| formula | symmetry | theory | remark | magnetization M [μ_B/atom] | measured |
|---|---|---|---|---|---|
| Na4Hg3F13 | P-1 | r²SCAN | the magnetic order is undecided | 0.05 | - |
| BaAg2Se2 | I4/mmm | HSEsol | - | 0.00 | - |
| NaLuSi2O4(OH)4 | P1 | r²SCAN+rVV10 | - | 0.00 | - |
| BaPdGe2As | I4mm | r²SCAN | - | 0.00 | - |
| PtSbAs | P2_13 | r²SCAN | - | 0.00 | - |
| CrMo3N4 | Pm | r²SCAN | - | 0.00 | - |
| VPt3 | P63/mmc | GGA-PBE | - | 0.00 | VPt3 (Pm-3m): saturation moment per atom 0.025 μB (4.2 K, high-field magnetization to 150 kOe) |
| CeOsGe | P4/nmm | r²SCAN | - | 0.00 | - |
| TlBiTeI2 | P2_1/m | rev-vdW-DF2 | - | 0.00 | - |
| ThMn2Ni2Cu | P6/mmm | GGA-PBE | - | 1.14 | - |
| Zr2Al4C5 | R-3m | GGA-PBE | - | 0.00 | - |
| PHF2 | Cm | r²SCAN+D4 | - | 0.00 | - |
| Cs2MnF4 | P2_1/m | GGA-PBE | - | 0.00 | - |
| BaCaThO4 | Pmc2_1 | r²SCAN | - | 0.00 | - |
| SrLa3Cu4O12 | Im-3 | r²SCAN | - | 0.00 | - |
| SrTa2O6 | P6_3/mcm | r²SCAN | - | 0.00 | - |